Simulation summary

With DFT-PBEsol, we obtain for hexagonal Na<sub>3</sub>Bi (space group P6<sub>3</sub>/mmc) a mean atomic volume of 29 Å³ per atom. Calculations on GaAlN<sub>2</sub> (space group P3m1) with DFT-HSE06 (remark: doubtful: the result may owe much to the strain of another method's geometry) yield a theoretical bandgap energy of 4.5 eV. Calculations on SrHfMoO<sub>6</sub> (space group F-43m) with DFT-PBE (remark: doubtful) yield an electron effective mass of 0.46 m0. With DFT-PBE, we obtain for a nanosheet of BiSbSe<sub>3</sub> (-2% uniaxial strain along a shortest lattice vector) an avg. NN distance r<sub>NN</sub> of 2.871 Å, a height difference Δz between the highest and lowest atoms of 7.027 Å, a shortest Bi–neighbor distance in the first coordination shell of 2.858 Å, a distance from bismuth to the furthest atom in its first coordination sphere of 3.097 Å and a resulting in-plane strain in the transverse direction of 0.490 %. Calculations on ZnInPS (space group R3m) with DFT (LDA) yield an electron effective mass of 0.11 m0. Calculations on Al<sub>2</sub>CuSn (space group C2/m) (at 0.5 GPa) with DFT-PBE yield a mean atomic volume of 19 Å³ per atom. Calculations on HfTi3O8 (space group P2/m) with GFN1-xTB (tight binding) yield an electron effective mass of 1.43 m0. With MACE-MPA-0 (machine-learned potential), we obtain for Zr<sub>2</sub>TiVSi<sub>8</sub> (space group P2) a formation energy from the elements of -0.5 eV atom⁻¹. Calculations on Y<sub>2</sub>MnCoO<sub>6</sub> (space group P-6m2) with DFT-r2SCAN (remark: not the ground state) yield a magnetic moment of 0.8 μB/atom. Calculations on a sheet of WS2 with DFT (LDA) yield a wavenumber of the lowest-lying optical phonon at the Brillouin zone centre (negative if imaginary) of 299.3 cm^-1. Calculations on Mg3InAlO6 (space group R3m) with DFT-PBEsol yield a density ρ of 4.086 g cm⁻³, an avg. NN distance r<sub>NN</sub> of 1.947 Å, an a-axis lattice constant of 3.287 Å, a unit-cell parameter c of 40.49 Å and a Mg-site bond length averaged over the 4 nearest neighbours of 1.977 Å. With HSEsol, we obtain for a nanosheet of WMoO<sub>6</sub> a theoretical bandgap energy of 2.4 eV. Calculations on ZrTiNi2Si4 (space group Pm) (+4.5% biaxial strain in the (010) plane, other dimensions held) with DFT (LDA) yield an avg. NN distance r<sub>NN</sub> of 2.440 Å, a shortest Ni–neighbor distance in the first coordination shell of 2.348 Å and a distance from nickel to the furthest atom in its first coordination sphere of 2.742 Å. With SevenNet-0 (machine-learned potential), we obtain for Sc<sub>2</sub>GeSiO<sub>7</sub> (space group Cm) a formation energy from the elements of -2.9 eV atom⁻¹. With DFT-PBEsol, we obtain for Hg2STe (space group R3m) a mean density of states in a window of roughly ±0.2 eV centred on E<sub>F</sub> of 0.080 states/eV per atom. Calculations on CsCl-type LiHg (space group Pm-3m) with DFT-PBEsol yield a mean density of states in a window of roughly ±0.2 eV centred on E<sub>F</sub> of 0.291 states/eV per atom, a mean Fermi velocity ⟨v<sub>F</sub>⟩ of 12.22 10⁵ m/s, a Hill shear modulus of 21.75 GPa, a polycrystalline Young's modulus (Hill) of 55.51 GPa, an elastic tensor component C<sub>11</sub> of 56.78 GPa and an elastic tensor component C<sub>12</sub> of 33.65 GPa. With DFT-PBE, we obtain for Sc<sub>3</sub>In<sub>2</sub>N<sub>5</sub> (space group R-3m) an electron effective mass of 0.61 m0. With DFT (LDA), we obtain for NbTi<sub>3</sub>C<sub>4</sub> (space group R-3m) (+2% biaxial strain in the (0001) plane, other dimensions held) a mean density of states in a window of roughly ±0.2 eV centred on E<sub>F</sub> of 0.251 states/eV per atom, an elastic strain energy of 16.73 meV per atom and an average in-plane normal stress (+ tensile, − compressive) of 13.04 GPa. With DFT-PBEsol, we obtain for Pd<sub>2</sub>CuSn (space group P2<sub>1</sub>/m) a formation energy from the elements of -0.4 eV atom⁻¹. Calculations on Ge<sub>2</sub>Sc<sub>2</sub>S<sub>2</sub>Te<sub>3</sub> (space group Cm) with PET-OMat-S (machine-learned potential) yield a mean atomic volume of 27 Å³ per atom. With DFT-PBEsol, we obtain for W<sub>3</sub>VS<sub>8</sub> (space group Pmm2) a mean density of states in a window of roughly ±0.4 eV centred on E<sub>F</sub> of 0.233 states/eV per atom. Calculations on MoSSe (space group P3m1) (+1.5% biaxial strain in the (0001) plane) with PBE+D3(BJ) yield an a-axis lattice constant of 3.258 Å, a unit-cell parameter c of 24.65 Å, a density ρ of 6.069 g cm⁻³, an avg. NN distance r<sub>NN</sub> of 2.464 Å, a shortest Se–neighbor distance in the first coordination shell of 2.522 Å and a distance from selenium to the furthest atom in its first coordination sphere of 2.530 Å. As measured, MoSSe (P3m1) has a = 3.25 Å (film, 1 layer, 13 K, STM height profile). Calculations on HfGeO<sub>4</sub> (space group Cmmm) (-2.4% biaxial strain in the (010) plane) with DFT-PBEsol yield an a-axis lattice constant of 6.343 Å, a lattice constant b of 6.660 Å, a unit-cell parameter c of 2.970 Å, a density ρ of 8.340 g cm⁻³, an avg. NN distance r<sub>NN</sub> of 1.894 Å and a shortest Ge–neighbor distance in the first coordination shell of 1.832 Å. Calculations on GaInPSb (space group R3m) (-1.6% uniaxial strain along [0001]) with revPBE+D3 yield an elastic strain energy of 2.361 meV per atom and a longitudinal stress in uniaxial tension (+) or compression (−) of -1.694 GPa. Calculations on Ni<sub>4</sub>GeSi<sub>3</sub> (space group R3) (+3.6% shear strain between [11-20] and [0001]) with MACE-MPA-0 (machine-learned potential) yield an elastic strain energy of 2.278 meV per atom and a shear stress of 1.749 GPa. Calculations on La<sub>2</sub>CoNiSe<sub>6</sub> (space group R-3) (on the lattice of La2CoNiS6) with DFT-PBE yield an avg. NN distance r<sub>NN</sub> of 2.440 Å and a Se-site bond length averaged over the 2 nearest neighbours of 2.342 Å. With rigid-ion Morse (force field), we obtain for Mg<sub>3</sub>Ti<sub>2</sub>O<sub>7</sub> (space group Cmc2<sub>1</sub>) (+1.2% biaxial strain in the (001) plane) an elastic strain energy of 2.858 meV per atom and an average in-plane normal stress (+ tensile, − compressive) of 3.634 GPa. With DFT-r2SCAN, we obtain for In<sub>2</sub>O (space group Pn-3m) (at 2 GPa) a wavenumber of the lowest-lying optical phonon at the Brillouin zone centre (negative if imaginary) of -85.60 cm^-1. With DFT (LDA), we obtain for cubic perovskite KCrF<sub>3</sub> (at 8 GPa) a magnetic moment of 0.8 μB/atom. Calculations on HgSiO<sub>3</sub> (space group R32) with SevenNet-l3i5 (machine-learned potential) yield a mean atomic volume of 11 Å³ per atom. Calculations on Sc<sub>2</sub>H<sub>3</sub>P<sub>3</sub>O<sub>9</sub> (space group P6<sub>3</sub>/m) with DFT-PBEsol yield an electron effective mass of 1.88 m0. With DFT-PBEsol, we obtain for W<sub>6</sub>Ag (space group Fmmm) (+1.6% biaxial strain in the (100) plane) a distance from silver to the furthest atom in its first coordination sphere of 3.322 Å and a strain component in the direction normal to (100) of -1.296 %.